Q: What does DFT-r2SCAN give for Ba1 Cd2 Li1 Mg1 Sb4 Y1 [P2_1/m]?
A: The volume is 29.6 Å³ per atom.

Task: estimate the DFT-r2SCAN result for Se1 Ta2 [C2/m].
Answer: volume 18.4 Å³ per atom
In the lab, Se1 Ta2 (P4/nmm) shows a volume of 18.67 Å³/atom (diffraction).

Q: What does DFT-r2SCAN give for B15 H2 Sr1 Y2 [I4/mmm]?
A: The volume is 10.1 Å³ per atom.

Task: estimate the DFT-r2SCAN result for trirutile MgTa2O6.
Answer: volume 11.4 Å³ per atom
As measured, it has a volume of 11.38 Å³/atom (diffraction).

Q: What does DFT-r2SCAN give for Li2Ni9Si3O16 [Cm]?
A: The volume is 9.0 Å³ per atom.

Task: estimate the DFT-r2SCAN result for Si1 Zn4 [I4/m].
Answer: volume 14.6 Å³ per atom

Q: What does r²SCAN+U give for Cu6 In2 Lu3 O12 Sc1 [C2/m]?
A: The volume is 14.0 Å³ per atom.

Q: What does DFT-r2SCAN give for O14 S2 Sm2 Te2 Zn1 [P-1]?
A: The volume is 14.1 Å³ per atom.

Task: estimate the DFT-HSE06 result for Cu5 H10 K7 Si5 [P321].
Answer: volume 23.9 Å³ per atom

Task: estimate the r²SCAN+rVV10 result for Ag1 Br6 Cu1 Hg1 Zn1 [C2].
Answer: volume 27.7 Å³ per atom

Task: estimate the DFT-PBEsol result for Al5 Nb1 [R32].
Answer: volume 16.1 Å³ per atom

Task: estimate the DFT-PBEsol result for Lu4 N3 [I-43m].
Answer: volume 15.1 Å³ per atom

Q: What does DFT-r2SCAN give for N8 Sn3 Ta1 Zn4 [Cm]?
A: The volume is 13.5 Å³ per atom.

Task: estimate the r²SCAN+rVV10 result for F5 Hg2 Te1 [Cm].
Answer: volume 18.3 Å³ per atom

Q: What does r²SCAN+U give for Li5Cr2V5O12 [P1]?
A: The volume is 8.9 Å³ per atom.

Q: What does r²SCAN+rVV10 give for Ga2 Te5 [I4/m]?
A: The volume is 31.4 Å³ per atom.

Q: What does DFT-r2SCAN give for Y3BiN2 [P63/mmc]?
A: The volume is 19.0 Å³ per atom.

Task: estimate the DFT-r2SCAN result for C1 Hf4 N3 [Cmmm].
Answer: volume 11.8 Å³ per atom

Task: estimate the DFT-r2SCAN result for alpha-cristobalite GeO2 [P4_12_12].
Answer: volume 14.7 Å³ per atom
In the lab, GeO2 (P42/mnm) shows a volume of 9.26 Å³/atom (diffraction).

Task: estimate the r²SCAN+U result for O11 Ta2 W2 [C2].
Answer: volume 13.9 Å³ per atom

Q: What does DFT-r2SCAN give for Cu3 Ga1 S4 [Amm2]?
A: The volume is 17.9 Å³ per atom.

Task: estimate the r²SCAN+rVV10 result for Hg1 I2 O6 [P3].
Answer: volume 14.6 Å³ per atom
Experiment gives Hg1 I2 O6 (P21) a volume of 15.78 Å³/atom (diffraction).

Q: What does DFT-r2SCAN give for Ge1 N1 Ti2 [P6_3/mmc]?
A: The volume is 12.7 Å³ per atom.

Q: What does DFT-r2SCAN give for Si2 W1 [Fddd] (no spin)?
A: The volume is 13.4 Å³ per atom.
As measured, Si2 W1 (I4/mmm) has a volume of 13.48 Å³/atom (diffraction).